Computed values

Crystal	Space group	Case	Method	Average volume per atom [Å^3/atom]	observed
HfO(SO4)	C2/c	-	r2SCAN	13.5	-
Pt2GaSn2	P6_3/mmc	-	r2SCAN	20.4	-
CaUO4	R-3m	no spin	r2SCAN	12.7	-
Ti3As2S6	R-3m	-	r2SCAN+rVV10	20.5	-
Ca2LuNbO6	P21/c	-	r2SCAN	12.8	-
LaNi2As2	P4/nmm	-	r2SCAN	17.0	-
L12 titanium trialuminide	Pm-3m	-	r2SCAN	15.5	-
SmVB4	Pbam	-	r2SCAN	10.4	-
Zr4Cu7Al4	Pm	-	r2SCAN	15.9	-
IrF3	C2/m	-	r2SCAN+rVV10	13.3	IrF3 (R-3c): volume 12.13 Å³/atom (diffraction)
TiIrSn	F-43m	-	r2SCAN	19.6	-
double perovskite cesium sodium bismuth chloride	-	-	r2SCAN+rVV10	31.2	volume 31.87 Å³/atom (298 K, diffraction)